How well do first-principles methods describe CeCuOTe (P4/nmm)?

Lattice constant a. Calculations give 4.033 Å with DFT-PBEsol. In the lab it is 4.15 Å (single crystal, 153 K, single-crystal X-ray diffraction).

Lattice constant c. Calculations give 9.213 Å with DFT-PBEsol. Measurements give 9.309 Å (single crystal, 153 K, single-crystal X-ray diffraction).